Cs2CoSeSF [Cm], -1% uniaxial strain along [11-20] | PBEsol (remark: doubtful: it relaxed to a cell whose proportions differ from the given one's by over 8%) | volume: 22.2 Å³ per atom
hexagonal Mo4AlGeC2 [No. 187], biaxial ε_∥ = +2.4%, (10-10) plane | r2SCAN | volume: 13.6 Å³ per atom
orthorhombic Mg2Pb3S3Se2 [No. 44] | PET-OMat-S (machine-learned potential) | volume: 24.8 Å³ per atom
BaAgAlF6 [P312], at 1.5 GPa | r2SCAN | volume: 15.7 Å³ per atom
cubic EuMg5 [No. 216] | MACE-MPA-0 (machine-learned potential) | volume: 26.3 Å³ per atom; vs expt.: EuMg5 (P63/mmc): volume = 28.07 Å³/atom (diffraction)
tetragonal Cd5SeTe4 [No. 119] | r2SCAN | volume: 33.9 Å³ per atom
CsCl-type MnPd, biaxial ε_∥ = -1%, (111) plane | WC (remark: not the ground state) | volume: 14.4 Å³ per atom; vs expt.: unstrained MnPd (Pm-3m): volume = 15.63 Å³/atom (diffraction)
orthorhombic Ga3PAs2 [No. 71] | LDA | volume: 17.6 Å³ per atom
monoclinic C2F3N [No. 14], P = 1.5 GPa | rVV10 | volume: 12.7 Å³ per atom
rhombohedral BeMg3S2Se2 [No. 160] | r2SCAN | volume: 22.2 Å³ per atom
Rb2TlBr3 [Immm] | PET-OMat-S (machine-learned potential) | volume: 41.6 Å³ per atom
Nb3WAl2B2 [P3m1] | TPSS | volume: 14.8 Å³ per atom
monoclinic BiSb3Te6 [No. 5] | PET-OMat-S (machine-learned potential) | volume: 33.5 Å³ per atom
Sr4Zn8SnGeSi6 [I-42m], at 7.5 GPa | r2SCAN | volume: 18.2 Å³ per atom
monoclinic ZrIr3Ge2Si2 [No. 6] | MACE-MPA-0 (machine-learned potential) | volume: 16.9 Å³ per atom
rhombohedral GaIn3AlN5 [No. 160] | r2SCAN+D4 | volume: 13.6 Å³ per atom
monoclinic C4H7BrINTe2 [No. 9] | HSE06 | volume: 18.5 Å³ per atom
triclinic In2GeS5 [No. 1] | PET-MAD-S 1.6 (machine-learned potential) | volume: 28.3 Å³ per atom
hexagonal SrAgAl [No. 189] | r2SCAN | volume: 24.9 Å³ per atom
Zr4BN3 [Pm-3m] | r2SCAN | volume: 12.6 Å³ per atom
cubic BiTe [No. 216] | r2SCAN | volume: 46.3 Å³ per atom; vs expt.: BiTe (P-3m1): volume = 33.94 Å³/atom (diffraction)
monoclinic BaAuAg [No. 12] | SevenNet-l3i5 (machine-learned potential) | volume: 30.0 Å³ per atom
tetragonal Cd2SeTe [No. 115], uniaxial [100] strain of +2% | Stillinger-Weber (force field) | volume: 31.0 Å³ per atom
tetragonal SrCo2SiGe [No. 107] | MACE-MPA-0 (machine-learned potential) | volume: 17.3 Å³ per atom
InGa7Se7S [P3m1], +1% biaxial strain in the (0001) plane | rev-vdW-DF2 | volume: 25.5 Å³ per atom
tetragonal Ni5InP [No. 123] | SevenNet-l3i5 (machine-learned potential) | volume: 12.5 Å³ per atom
BaVS3 [Pm-3m] | r2SCAN | volume: 21.4 Å³ per atom; vs expt.: BaVS3 (P63/mmc): volume = 22.06 Å³/atom (diffraction)
trigonal H8TiN2F6 [No. 164], P = 1 GPa | HSE06+D3 | volume: 8.1 Å³ per atom; vs expt.: H8TiN2F6 (P-3m1) at ambient pressure: volume = 8.39 Å³/atom (diffraction)
trigonal Pb2BO3Br [No. 150] | AM05 | volume: 21.1 Å³ per atom
tetragonal GaAlSe2 [No. 140], biaxial ε_∥ = +0.5%, (001) plane | PBEsol | volume: 22.5 Å³ per atom
Hg4STe3 [P-43m] | Stillinger-Weber (force field) | volume: 31.4 Å³ per atom
monoclinic C6H8N8O8 [No. 12] | PET-OMAD-S+D3(BJ) (machine-learned potential) | volume: 9.4 Å³ per atom; vs expt.: volume = 9.69 Å³/atom (294 K, diffraction)